Computed values

Sc2Ru3Co [R-3m, #166], uniaxially strained by +1% along [0001] by WC => near-Fermi-level density of states (DOS, window half-width ≈ 0.2 eV) 0.915 states/eV per atom, spin polarization near the Fermi level -23.55 %, maximum spin magnetic moment on a single atom 0.558 μ_B
LiAl2B6 [P6/mmm] by PET-OMAD-S (machine-learned potential) => average volume per atom 8.3 Å³/atom
Cd2SiGeO6 [R-3, #148], ordering with R-3 symmetry, 100% of pairs unlike by vdW-DF3-opt2 (remark: doubtful: it includes the strain energy of another functional's geometry) => energy difference ΔE with respect to the R3 ordered configuration 0.675 meV per atom
CrO3 [Pm-3m] by optB86b-vdW+U (remark: not the ground state) => near-Fermi-level density of states (DOS, window half-width ≈ 0.2 eV) 1.175 states/eV per atom, average band velocity magnitude at EF 2.227 10⁵ m/s, spin polarization near the Fermi level -29.57 %, maximum spin magnetic moment on a single atom 0.701 μ_B
OsO4 (osmium(VIII) oxide) [I-42m, #121] by HSE06+D3 => calculated min. direct gap 4.771 eV
Ba2AuP [R3m] by DFT-PBEsol => me* 0.39 m₀
γ-silicon nitride [Fd-3m, #227] by DFT-PBEsol => absorption edge at α = 10 μm⁻¹ 5.692 eV, power reflection coefficient at 589 nm 16.62 %, refractive index at 589 nm 2.376, optical constant k at λ = 589 nm 0.000, refractive index at 193 nm 3.129, optical constant k at λ = 193 nm 0.405; vs experimental value: Si3N4 (amorphous): refractive index = 2.05
Nb6MoMn [Pmmm] by DFT-PBEsol => near-Fermi-level density of states (DOS, window half-width ≈ 0.4 eV) 0.866 states/eV per atom, energy difference ΔE with respect to the I4/mmm ordered configuration -2.311 meV per atom
GaAl3P2Sb2 [Amm2, #38], uniaxially strained by -3% along [001] by DFT-HSE06 => longest P–neighbour distance in the first coordination sphere 2.432 Å, mean transverse normal strain 0.985 %
Ag6Cu [R-3] by PBEsol+SOC => near-Fermi-level density of states (DOS, window half-width ≈ 0.2 eV) 0.270 states/eV per atom
Tl2AlF6 [C2/m] by DFT-PBEsol => ΔHf -2.47 eV/atom
C20H12F2N4O4 [C2/c], +0.5% biaxial strain in the (100) plane by rVV10 => average volume per atom 10.0 Å³/atom
body-centered cubic elemental silver, under an applied pressure of 10 GPa by MACE-MPA-0 (machine-learned potential) => average volume per atom 16.6 Å³/atom; vs experimental value: Ag (Fm-3m) at ambient pressure: volume = 17.06 Å³/atom (diffraction)
Sr5B3O9F [Cm, #8] by DFT-HSE06 => calculated min. direct gap 5.537 eV
MgPt4PdSb [P4/mmm, #123], (001) biaxial strain, ε = -0.75% by DFT-r2SCAN => (001) out-of-plane strain 0.956 %
Cd2HgS2Te [I-4m2, #119] by PBEsol0 => calculated E_gap 1.52 eV
SbSeBr [P3m1] by r²SCAN+D3(BJ) => ΔHf -0.55 eV/atom
TiW2CrN4 [P3m1, #156], (0001) biaxial strain, ε = -3.6% by DFT-r2SCAN => near-Fermi-level density of states (DOS, window half-width ≈ 0.4 eV) 0.465 states/eV per atom, energy relative to the unstrained structure 65.93 meV per atom, mean in-plane normal stress in the tension-positive convention -32.07 GPa
InTi4NiSe8 [F-43m, #216] by PET-OMat-S (machine-learned potential) => lowest q = 0 optical phonon frequency ν_opt (minus sign if imaginary) 71.71 cm^-1
CrCo2 [Pnma] by MACE-MPA-0 (machine-learned potential) (remark: without LO-TO splitting) => ω_max(Γ) 239 cm^-1
Si [C2/m] by vdW-DF2 => average volume per atom 23.1 Å³/atom; vs experimental value: Si (Fd-3m): volume = 20.02 Å³/atom (300 K, diffraction)
ErSeI [Pmmn, #59] by rVV10 (remark: not the ground state; doubtful: the run may have ended in a false, metastable or unconverged electronic or spin state) => a 4.223 Å, unit cell dimension c 8.671 Å
Ti2AuAg [Pmma] by PET-OMAD-S (machine-learned potential) => shear modulus (VRH average) 60.17 GPa, Hill Young's modulus EH 157.6 GPa, isotropic Poisson ratio (VRH) 0.309, longitudinal wave velocity of the polycrystalline aggregate 4.633 km s⁻¹, polycrystalline transverse sound velocity 2.434 km s⁻¹, θD^el 319.1 K
MnN (manganese mononitride) [I4/mmm, #139], +2% biaxial (100) strain at constant perpendicular cell length by PBEsol+DMFT => calculated E_gap 0.00 eV